Pb2SiS4 (P21/c): calculated and measured properties

### Volume
| source | value | notes |
|---|---|---|
| DFT (r2SCAN) | 25.85 Å³/atom | calculated |
| r²SCAN+rVV10 | 24.94 Å³/atom | calculated |
| measured | 24.43 Å³/atom | diffraction |

### Density
| source | value | notes |
|---|---|---|
| DFT (r2SCAN) | 5.24 g/cm³ | calculated |
| r²SCAN+rVV10 | 5.43 g/cm³ | calculated |
| measured | 5.44 g/cm³ | monoclinic, directly measured density |
| measured | 5.51 g/cm³ | monoclinic, calculated from X-ray cell |